* HFeSe$_2$ in Pnnm, no. 58: DFT (PBE) (remark: doubtful) DOS near E$_F$ (about ±0.2 eV) 0.400 states/eV per atom, spin polarization near the Fermi level -1.20 %
* WAlBi in I4mm, no. 107, (100)-oriented surface, 8.8 Å film: DFT (PBE) DOS near E$_F$ (about ±0.2 eV) 0.562 states/eV per atom
* PbSiGe2 in R3m, (11-20) surface, 8.5 Å film: DFT (PBEsol) (remark: doubtful) DOS near E$_F$ (about ±0.2 eV) 0.229 states/eV per atom
* NiAgCu$_2$ in P2$_1$/m, no. 11, (010)-oriented surface, 4.0 Å film: DFT (PBE) (remark: doubtful) DOS near E$_F$ (about ±0.2 eV) 0.694 states/eV per atom
* PtNiAl$_2$ in Pmn2$_1$, no. 31: PBE+rVV10L DOS near E$_F$ (about ±0.2 eV) 0.355 states/eV per atom
* SnCuO2 in P4mm: DFT-LDA DOS near E$_F$ (about ±0.2 eV) 0.446 states/eV per atom, Fermi-surface average of v$_F$ 3.226 10⁵ m/s
* Mo in Im-3m: DFT (PBE) DOS near E$_F$ (about ±0.2 eV) 0.617 states/eV per atom, Fermi-surface average of v$_F$ 7.960 10⁵ m/s
* NbBiCl in P3m1, no. 156, freestanding sheet, 1 layer: DFT (PBE) DOS near E$_F$ (about ±0.2 eV) 0.547 states/eV per atom
* BeOs$_2$Si in Fm$\bar{3}$m, no. 225, (110)-oriented surface, 8.1 Å film: DFT (PBEsol) DOS near E$_F$ (about ±0.2 eV) 0.733 states/eV per atom
* CoPtGeSi in P21, (100) surface, 4.8 Å film: DFT-LDA DOS near E$_F$ (about ±0.2 eV) 0.771 states/eV per atom
* Ir$_2$Pd$_3$ in Immm, no. 71, (001)-oriented surface, 13.6 Å film: DFT (PBEsol) DOS near E$_F$ (about ±0.2 eV) 1.500 states/eV per atom
* PtSb, thin (10$\bar{1}$0)-oriented layer, about 11 Å thick, with Pb for the outermost Sb: DFT (PBE) DOS near E$_F$ (about ±0.2 eV) 0.472 states/eV per atom
* Ta$_2$PdSe$_6$ in C2/m, no. 12, freestanding sheet, 1 layer: optB88-vdW DOS near E$_F$ (about ±0.2 eV) 0.130 states/eV per atom
* PtPdGe2 in Pmc21, (010) surface, 12.5 Å film: DFT (PBE) DOS near E$_F$ (about ±0.2 eV) 0.501 states/eV per atom
* trimanganese silicide (Mn$_3$Si) in Fm$\bar{3}$m, no. 225: LDA (VWN) DOS near E$_F$ (about ±0.2 eV) 1.674 states/eV per atom, Fermi-surface average of v$_F$ 1.654 10⁵ m/s, maximum site-projected spin moment 0.000 Bohr magnetons; vs observed: ordered moment = 0.19 μB (single crystal, for Mn, single-crystal neutron diffraction)
* FeSi-type manganese silicide, (001)-oriented surface, 4.5 Å film: DFT (PBE) DOS near E$_F$ (about ±0.2 eV) 0.629 states/eV per atom, spin polarization near the Fermi level -18.70 %, maximum site-projected spin moment 2.799 Bohr magnetons
* CaFe$_2$PAs in I4mm, no. 107: DFT-LDA DOS near E$_F$ (about ±0.2 eV) 0.439 states/eV per atom
* rock-salt indium(II) telluride, (001)-oriented surface, 15.7 Å film: rVV10 DOS near E$_F$ (about ±0.2 eV) 0.518 states/eV per atom
* MnP-type rhodium monogermanide: DFT (PBE) DOS near E$_F$ (about ±0.2 eV) 0.438 states/eV per atom
* BiCu in P6$_3$/mmc, no. 194: DFT (PBE) DOS near E$_F$ (about ±0.2 eV) 0.420 states/eV per atom, Fermi-surface average of v$_F$ 8.351 10⁵ m/s
* Ti2Ag in I4/mmm, (001) surface, 12.1 Å film: DFT (PBE) DOS near E$_F$ (about ±0.2 eV) 1.692 states/eV per atom
* GeBi$_2$S$_2$Te$_2$ in R$\bar{3}$m, no. 166: DFT-LDA DOS near E$_F$ (about ±0.2 eV) 0.067 states/eV per atom
* yttrium hexaboride (YB$_6$) in Pm$\bar{3}$m, no. 221, (111)-oriented surface, 4.7 Å film: DFT-LDA DOS near E$_F$ (about ±0.2 eV) 0.237 states/eV per atom
* LiZn$_3$ in P6$_3$/mmc, no. 194: DFT (PBEsol) DOS near E$_F$ (about ±0.2 eV) 0.262 states/eV per atom
* CaGa in Cmcm, no. 63, (100)-oriented surface, 7.9 Å film: PW91 DOS near E$_F$ (about ±0.2 eV) 0.580 states/eV per atom
* AlTaCSi in R3m, no. 160, (11$\bar{2}$0)-oriented surface, 4.5 Å film: DFT (PBEsol) DOS near E$_F$ (about ±0.2 eV) 0.353 states/eV per atom
* AgAu2 in Immm, (010) surface, 10.2 Å film: DFT (PBE) DOS near E$_F$ (about ±0.2 eV) 0.268 states/eV per atom
* Co2GaAl, (110) film, about 8 Å thick, with Sn for the outermost Al: DFT (PBEsol) DOS near E$_F$ (about ±0.2 eV) 0.571 states/eV per atom
* FeNbSe$_4$ in Cm, no. 8: PBE+D3(BJ) DOS near E$_F$ (about ±0.2 eV) 0.311 states/eV per atom
* LaCuSb$_2$ in P4/nmm, no. 129: r2SCAN+rVV10 DOS near E$_F$ (about ±0.2 eV) 0.292 states/eV per atom
* TiTa$_2$W$_3$ in P2/m, no. 10, (100)-oriented surface, 11.2 Å film: r2SCAN meta-GGA DOS near E$_F$ (about ±0.2 eV) 1.112 states/eV per atom
* IrCuAl$_3$ in P3m1, no. 156, (11$\bar{2}$0)-oriented surface, 8.4 Å film: DFT-LDA DOS near E$_F$ (about ±0.2 eV) 0.386 states/eV per atom